crystal & symmetry & system & functional & remark & net spin moment [μB/atom] & measured \\
\hline
CoAg & P6₃/mmc & - & LAK & - & 0.9 & - \\
CeRhIn₅ & P4/mmm & biaxially strained by -1.2% in the (001) plane & PBE & - & 0.1 & - \\
Cu₂CoAl & P3m1 & - & PBEsol & doubtful & 0.3 & - \\
FePtPdNi & Pmmm & biaxially strained by +0.75% in the (010) plane & PBEsol & - & 1.2 & - \\
MgMnO₂ & R3m & - & PBE & - & 1.2 & - \\
RhCo3 & Cmmm & - & PBE & - & 1.4 & - \\
Ru3Ni3P4 & Pmm2 & - & r2SCAN & - & 0.1 & - \\
Pb₂BiVO₆ & P4/mmm & P = 4 GPa & PBEsol & not the ground state & 0.1 & - \\
LiNiO2 & C2/m & +4.5% biaxial strain in the (100) plane & PBE & - & 0.2 & - \\
LaNdH₆ & R-3m & - & LDA & - & 0.4 & - \\
MnFeGe₂ & P2₁ & -0.8% strain applied along the [100] axis & PBE & - & 0.8 & - \\
Ba₂CuS₃ & P-6 & P = 6 GPa & PBE & - & 0.1 & - \\
Ti₃CrN₄ & C2/m & - & r2SCAN & - & 0.2 & - \\
double perovskite Ba₂LaIrO₆ & R-3 & biaxially strained by -1.2% in the (0001) plane & rSCAN & - & 0.2 & - \\
Cr₃Fe₃Sn₂ & P-6m2 & - & vdW-DF-cx & - & 0.9 & - \\
CsNaMnF₆ & F-43m & - & r2SCAN & - & 0.3 & - \\
CuNi7C2 & P4/mmm & - & LDA & - & 0.2 & - \\
O3-KCrS₂ & - & (0001) biaxial strain, ε_∥ = -3.6%, ε_⊥ = 0 & r2SCAN & - & 0.8 & - \\
Gd₂Ru₁₂As₇ & P-3 & - & PBE+U & - & 0.7 & - \\
CoPt₂Al & P3m1 & P = 10 GPa & PBE & - & 0.3 & - \\
Sr₂InFeO₅ & Ima2 & - & PBE+U & - & 0.0 & - \\
AuNi2 & Immm & - & PBE & - & 0.3 & - \\
AuCoAs & P-62m & P = 7.5 GPa & r2SCAN & - & 0.5 & - \\
TiVO₄ & Pmn2₁ & strained +4.5% in shear between [001] and [100] & PBEsol & - & 0.2 & - \\
NbMo2ReS8 & P3m1 & -1.5% biaxial strain in the (0001) plane & r2SCAN+rVV10 & - & 0.0 & - \\
Ta₃VO₈ & P2/m & biaxially strained by -1% in the (001) plane & r2SCAN & - & 0.3 & - \\
HgCr2O5 & Cmcm & - & r2SCAN & - & 0.0 & - \\
La₂MoN₂O₂ & P-6m2 & P = 10 GPa & PBEsol & - & 0.1 & - \\
MnNiAl₂ & P4/mmm & - & LDA & - & 0.5 & Ni0.5Mn0.5Al (alloy, Pm-3m): saturation moment per atom = 0.385 μB (4 K, vibrating sample magnetometry) \\
TiPt₂Pd & P4mm & - & PBE & doubtful & 0.1 & - \\
CdNi₂O₄ & Fd-3m & antiferromagnetic order between adjacent (001) planes & PBEsol & - & 0.2 & - \\
Sn2FeNbO6 & P4/mmm & - & HSE03 & - & 0.5 & - \\